Calculated properties

We ran PET-OMAD-S (machine-learned potential) on Ga$_2$SbSe$_4$ (I4/m, tetragonal) and found that its compression modulus is 23 GPa.
When the magnesium zirconium oxide Mg$_2$Zr$_3$O$_8$ (C2/m, monoclinic) is calculated with r²SCAN (remark: without LO-TO splitting), the top zone-centre optical mode is 667 cm^-1.
When Mg2TiO4 (P-3m1) (+3% shear strain between [1-100] and [0001]) is calculated with RS-DDH, the calculated band-gap energy is 7.25 eV.
We ran r²SCAN on the magnesium platinum copper germanide Mg$_4$PtCuGe$_2$ (P$\bar{6}$m2, hexagonal) and found that its calculated band-gap energy is 0.00 eV.
When La4CoIr3Ge4 (I-42m) is calculated with HSE, the volume per atom is 22.0 Å^3/atom.
When WPtAl intermetallic (P4/nmm, tetragonal) is calculated with HISS+SOC, the density of states within about 0.2 eV of the Fermi energy is 0.268 states/eV per atom.
When ZrSc$_3$Ag$_4$Ga$_4$ intermetallic (C2/m, monoclinic) is calculated with GGA-PBEsol, the density of states within about 0.4 eV of the Fermi energy is 0.665 states/eV per atom, the G$_H$ is 51.81 GPa, the Young's modulus (Voigt–Reuss–Hill average) is 132.5 GPa, the frequency of the highest optical mode at Γ in the computed cell is 254.3 cm^-1, the mixing enthalpy with respect to P63/mmc ScAgGa and P63/mmc ZrAgGa is 0.168 meV atom⁻¹ and the polycrystalline Poisson's ratio ν (Hill average) is 0.279.
We ran HSE on MgAu$_2$Sn intermetallic (P4/mmm, tetragonal) and found that its ΔH$_f$ is -0.28 eV atom⁻¹.
When the beryllium zinc telluride BeZnTe$_2$ (Pmc2$_1$, orthorhombic) is calculated with r²SCAN, the ΔH$_f$ is -0.50 eV atom⁻¹.
We ran PBEsol+D3(BJ) on BrF$_2$Rb (R$\bar{3}$m, rhombohedral) and found that its calculated band-gap energy is 2.84 eV.
When the zinc tantalum nitride Zn$_2$TaN$_3$ (Cmc2$_1$, orthorhombic) is calculated with SOGGA, the volume per atom is 12.4 Å^3/atom.
When RbLi2BiBr6 (#148) is calculated with PET-OMat-S (machine-learned potential), the compression modulus is 11 GPa.
When the barium bismuth niobium oxide Ba$_2$BiNbO$_6$ (C2/m, monoclinic) is calculated with r2SCAN+D3(BJ) (remark: doubtful), the hole conductivity effective mass (directional harmonic mean) is 0.388 m0.
When BaBr$_5$SbSr$_3$ (Imm2, orthorhombic) is calculated with PET-OMat-S+D3(BJ) (machine-learned potential), the G$_H$ is 12.52 GPa, the Young's modulus (Voigt–Reuss–Hill average) is 32.07 GPa, the frequency of the highest optical mode at Γ in the computed cell is 149.3 cm^-1, the polycrystalline Poisson's ratio ν (Hill average) is 0.281, the longitudinal wave velocity of the polycrystalline aggregate is 3.143 km s⁻¹ and the aggregate shear-wave velocity V$_S$ is 1.735 km s⁻¹.
When Cu3VO3Te (R3m) is calculated with HSE, the frequency of the lowest Γ-point optical mode (negative values denote imaginary frequencies) is -95.84 cm^-1.
We ran MS-PBEl on dinickel germanide (Ni$_2$Ge) (P6$_3$/mmc, hexagonal) (-2% biaxial strain in the (0001) plane) and found that its density of states within about 0.2 eV of the Fermi energy is 0.584 states/eV per atom, its ΔE vs. the undeformed cell is 13.05 meV atom⁻¹ and its average in-plane stress (tensile positive) is -9.441 GPa.
We ran HSE on RhAuAg$_4$ intermetallic (Pmmm, orthorhombic) and found that its frequency of the lowest Γ-point optical mode (negative values denote imaginary frequencies) is 40.96 cm^-1.
We ran optB86b-vdW+SOC on NiAu$_3$ intermetallic (P4/mmm, tetragonal) and found that its calculated band-gap energy is 0.00 eV.
When ordered Al$_{0.8}$Ga$_{0.2}$Sb$_{0.8}$As$_{0.2}$ (Imm2, orthorhombic) is calculated with vdW-DF-cx, the hole conductivity effective mass (directional harmonic mean) is 0.154 m0.
We ran r²SCAN on InBr (Cmcm) and found that its volume per atom is 32.5 Å^3/atom. Experimentally, InBr (Cmcm) has a volume of 32.67 Å³/atom (diffraction).
We ran OFR2 on CHf$_8$N (Fm$\bar{3}$m, cubic) and found that its ΔH$_f$ is -0.56 eV atom⁻¹.
We ran r²SCAN on the strontium selenide Sr$_2$Se$_3$ (I4$_1$md, tetragonal) (on the lattice of Ba2Se3) and found that its average nearest-neighbour interatomic distance is 2.878 angstrom and its mean first-shell distance at the Sr site is 3.548 angstrom.
We ran LDA on MgZnO2 (P-4m2) (-1.5% biaxial strain in the (001) plane) and found that its volume per atom is 11.4 Å^3/atom.
We ran GGA-PBEsol on Ge$_2$Si (P3m1, trigonal) (-2.25% biaxial strain in the (0001) plane) and found that its ΔE vs. the undeformed cell is 13.48 meV atom⁻¹ and its average in-plane stress (tensile positive) is -4.569 GPa.
When Nb3Sb (Pm-3n) is calculated with r²SCAN, the electron-phonon mass enhancement parameter λ is 0.341 and the electronic mean free path ℓ at 300 K is 5.275 nm. When it is measured, the electron–phonon coupling constant is 0.3 (A-15, average over Fermi surface, heat capacity).
We ran GGA-PBEsol on Au$_4$CuSn intermetallic (Cmmm, orthorhombic) and found that its compression modulus is 145 GPa.
When the nickel tungsten boride NiW$_3$B$_4$ (Cm, monoclinic) is calculated with r²SCAN (remark: without LO-TO splitting), the top zone-centre optical mode is 759 cm^-1.
When TiAg$_5$ intermetallic (P$\bar{6}$2m, hexagonal) is calculated with SOGGA11, the ΔH$_f$ is 0.06 eV atom⁻¹.
We ran vdW-DF2 on BrCdHO (P6$_3$mc, hexagonal) (+3% biaxial strain in the (0001) plane) and found that its ΔE vs. the undeformed cell is 7.596 meV atom⁻¹ and its average in-plane stress (tensile positive) is 2.224 GPa.
When K2NaIrH6 (Fm-3m) (+0.8% biaxial strain in the (110) plane) is calculated with GGA-PBEsol, the ΔE vs. the undeformed cell is 0.349 meV atom⁻¹ and the average in-plane stress (tensile positive) is 0.539 GPa.
When the iron lead germanide Fe$_3$PbGe$_2$ (P$\bar{6}$m2, hexagonal) (on the lattice of Fe3Sn2Pb) is calculated with PBEsol+SOC, the net magnetization is 1.20 Bohr magnetons per atom.
We ran Stillinger-Weber (force field) on ordered CdS$_{0.25}$Se$_{0.5}$Te$_{0.25}$ (R3m, rhombohedral) (remark: without LO-TO splitting) and found that its top zone-centre optical mode is 351 cm^-1.